Crystal; Symmetry; Functional; Calculated band gap [eV]; expt.
Fr3As2Br9; P-3m1; hybrid DFT (HSE06); 2.61; -
Ir6Sn5B2; P-62m; DFT (r2SCAN); 0.00; -
Ca1 Mg4 Rh1; Pmma; DFT (r2SCAN); 0.00; -
Ir1 Li1 O6 Tl2; C2/m; DFT (r2SCAN); 0.00; -
Cl19 Li1 Nb6; Pmma; hybrid DFT (HSE06); 1.68; -
L12 LuPt3; Pm-3m; DFT (r2SCAN); 0.00; -
alpha-platinum(IV) oxide; P-3m1; GW (G0W0@r2SCAN); 2.75; PtO2 (P-3m1): band gap 1.3 eV (film, optical)
bismuth tantalate; C2/c; hybrid DFT (HSE06); 3.60; BiTaO4 (P-1): band gap 3.06 eV (powder, UV-vis diffuse reflectance)
C14H20BN; P21/m; hybrid DFT (HSE06); 3.62; -
Ag1 Au1 Pd6; P4/mmm; hybrid DFT (HSE06); 0.00; -
Ba1 H1 Te1; R3m; r2SCAN+rVV10; 2.41; -
C10H8Br2CdCl2N2; P21/c; hybrid DFT (HSE06); 4.17; -
Ca1 Mg30 O32 Sr1; P4/mmm; DFT (r2SCAN); 5.33; -
Ir7 Mn1; Fm-3m; hybrid DFT (HSE06); 0.00; -
Ce1 Na3 Sc3 Se8; R-3m; hybrid DFT (HSE06); 1.93; -
alpha-NaFeO2; R-3m; hybrid DFT (HSE06); 2.89; -